Calculated properties

| formula | space group | case | method | remark | result | expt. |
|---|---|---|---|---|---|---|
| ordered Mg0.5Zn0.5O | P3m1 | +3% biaxial strain in the (11-20) plane | GW (G₀W₀@LDA) | - | calculated minimum vertical band gap 3.579 eV | Mg0.5Zn0.5O (alloy, P63mc): band gap 4.5 eV (film) |
| ordered Si0.5Sn0.5 | P6_3mc | - | PET-OMAD-S (machine-learned potential) | - | elastic stiffness coefficient c44 26.56 GPa; Poisson's ratio (Voigt–Reuss–Hill average) 0.284; Vickers hardness (empirical model) 4.419 GPa; longitudinal sound speed in the polycrystalline material 4.623 km s⁻¹; speed of sound (shear waves, polycrystal) 2.541 km s⁻¹; elastic Debye temperature θ_D 281.5 K | - |
| Gd3ZnC | Pm-3m | - | SevenNet-0 (machine-learned potential) | - | ΔH_f -0.33 eV/atom | - |
| CuNiPt2 | P-6m2 | - | EAM (force field) | - | G_Hill 43.90 GPa; Young's modulus (Voigt–Reuss–Hill average) 122.3 GPa; elastic stiffness coefficient c11 281.2 GPa; elastic stiffness coefficient c12 192.8 GPa; elastic stiffness coefficient c13 137.6 GPa; elastic stiffness coefficient c33 242.6 GPa | - |
| Ti3SrBa2O9 | Amm2 | -2.25% uniaxial strain along [100] | MACE-MPA-0 (machine-learned potential) | - | atomic volume 13.1 A^3/atom | - |
| TiHfCr2N4 | P2/m | +1.2% shear strain between [100] and [010] | TPSS | doubtful | mean density of states in a window of roughly ±0.2 eV centred on E_F 0.244 states/eV per atom; spin polarisation of the electronic states near the Fermi level -78.20 %; maximum site-projected spin moment 2.336 Bohr magnetons | - |
| LiBO2 | P21/c | -2.25% uniaxial strain along [001] | PBEsol | - | lattice parameter along the a axis 5.886 Å; b-axis length 4.372 Å; c-axis lattice parameter 6.261 Å; crystal density 2.280 g/cm3; nearest-neighbor distance averaged over all atoms 1.497 Å; distance from lithium to the closest atom in its first coordination shell 1.925 Å | LiBO2 (monoclinic, infinite BO2 chains, P21/c): a = 5.853, b = 4.346 Å (single crystal, P2_1/c setting, single-crystal XRD, on the paper's own axes); unstrained LiBO2 (P21/c): density 2.18 g/cm³ |
| ZnSiS3 | R3c | - | PBE | - | directionally averaged hole effective mass (harmonic mean) 0.659 m_e | - |
| CuAgCo | P3m1 | -1.5% biaxial strain in the (0001) plane | PBE | - | atomic volume 13.5 A^3/atom | - |
| In4C2Sn | R3m | - | vdW-DF-C09 | - | calculated bandgap 0.00 eV | - |
| ordered W0.5Mo0.5N | P3m1 | +2% biaxial strain in the (10-10) plane | PET-MAD-S 1.6 (machine-learned potential) | - | strain energy E_s 13.67 meV atom⁻¹; direction-averaged in-plane stress σ_ip (positive for tension) 9.466 GPa | - |
| Cr3YBaO7 | Cmm2 | - | r²SCAN | - | maximum site-projected spin moment 2.910 Bohr magnetons | - |
| MoZrO5 | Pm | - | PBE | doubtful: the k-points may have missed a band edge, or a crossing of bands | conduction-band effective mass 0.81 m_e | - |
| wurtzite InN | P63mc | - | r²SCAN | - | atomic volume 15.6 A^3/atom | volume 15.39 Å³/atom (diffraction) |
| BiSb3SeTe5 | Cm | -3% biaxial strain in the (001) plane | rev-vdW-DF2 | doubtful: it relaxed to a cell whose proportions differ from the given one's by over 8% | atomic volume 31.4 A^3/atom | - |
| SnGe2O6 | C2/c | +1% biaxial strain in the (001) plane | PBE | - | calculated bandgap 2.06 eV | - |
| PtLi2 | P6/mmm | - | r²SCAN | - | incompressibility 69 GPa | - |
| Mo2BiTlO6 | Pmm2 | +1.5% biaxial strain in the (100) plane | LDA | - | calculated bandgap 0.00 eV | - |
| ordered Ge1.5Si1.5N4 | C2 | -3% biaxial strain in the (100) plane | MACE-MPA-0+D3(BJ) (machine-learned potential) | - | strain energy E_s 16.90 meV atom⁻¹; direction-averaged in-plane stress σ_ip (positive for tension) -8.177 GPa | - |
| antifluorite Li2Se | Fm-3m | - | rSCAN | - | lowest optical-branch frequency at the BZ center (negative for an imaginary mode) 279.5 1/cm | - |
| Sn4ZnMgO10 | Amm2 | -1% biaxial strain in the (001) plane | r²SCAN | - | lattice parameter along the a axis 10.15 Å; b-axis length 3.905 Å; c-axis lattice parameter 10.42 Å; crystal density 5.823 g/cm3; nearest-neighbor distance averaged over all atoms 2.008 Å; distance from zinc to the closest atom in its first coordination shell 1.956 Å | - |
| 6H-SiC | - | - | PBE+D2 | doubtful: it includes the strain energy of another functional's geometry | ΔH_f -0.29 eV/atom | formation enthalpy -0.338 eV/atom (6H, 298 K) |
| ordered Si0.5Ge2.5N4 | Pm | - | PBE | - | atomic volume 12.4 A^3/atom | - |
| BaPbZr2O6 | Amm2 | - | SevenNet-0 (machine-learned potential) | without LO-TO splitting | highest optical phonon frequency at Γ 691 1/cm | - |